Simulation summary

Hf2SnSe5Te (space group Cm); r2SCAN+D3(BJ); formation energy: -1.1 eV atom⁻¹
A15 Nb<sub>3</sub>Sn (space group Pm-3n); DFT-LDA; formation energy: -0.2 eV atom⁻¹; vs experimental value: NbSn0.3333 (alloy, Pm-3n): formation enthalpy = -21.59 kJ/mol (298 K, Knudsen effusion mass spectrometry at high temperature)
PbNb<sub>2</sub>V<sub>2</sub>O<sub>11</sub> (space group R-3m); GGA-PBEsol; formation energy: -2.4 eV atom⁻¹
RaI4 (space group P-1); PET-MAD-S 1.6 (machine-learned potential); formation energy: -1.4 eV atom⁻¹
RbK2SnSb3 (space group Cm); DFT-LDA (remark: doubtful: it includes the strain energy of another functional's geometry); formation energy: -0.4 eV atom⁻¹
Al<sub>2</sub>InSb<sub>3</sub> (space group Cmc2<sub>1</sub>); r²SCAN; formation energy: -0.2 eV atom⁻¹
ZrAuCu (space group P-6m2); r2SCAN+SOC (remark: doubtful: it includes the strain energy of another functional's geometry); formation energy: -0.4 eV atom⁻¹
Ru<sub>2</sub>NiCuAl<sub>4</sub> (space group I4mm); r²SCAN; formation energy: -0.6 eV atom⁻¹
Na<sub>3</sub>Sn<sub>2</sub>F<sub>6</sub>Cl (space group R-3c); TM (remark: doubtful: it includes the strain energy of another functional's geometry); formation energy: -2.5 eV atom⁻¹
ordered Sn<sub>3.5</sub>Ge<sub>0.5</sub>Si<sub>3</sub>C (space group Pm); SG4 (remark: doubtful: it includes the strain energy of another functional's geometry); formation energy: 0.4 eV atom⁻¹
LiSbSe2 (space group I41/amd); MS-B86bl; formation energy: -0.6 eV atom⁻¹
BeP2 (space group C2/c); DFT-LDA (remark: doubtful: it includes the strain energy of another functional's geometry); formation energy: -0.3 eV atom⁻¹
Sr<sub>2</sub>HfS<sub>4</sub> (space group Pbam); PET-MAD-S 1.6 (machine-learned potential); formation energy: -2.2 eV atom⁻¹
TaMoRuCo<sub>2</sub>Rh<sub>3</sub> (space group Pm); GGA-PBEsol; formation energy: -0.3 eV atom⁻¹
MgPtIn (space group I4mm); rev-vdW-DF2 (remark: doubtful: it includes the strain energy of another functional's geometry); formation energy: -0.5 eV atom⁻¹
Na<sub>3</sub>PS<sub>4</sub> (space group Pmn2<sub>1</sub>); HSE; formation energy: -0.9 eV atom⁻¹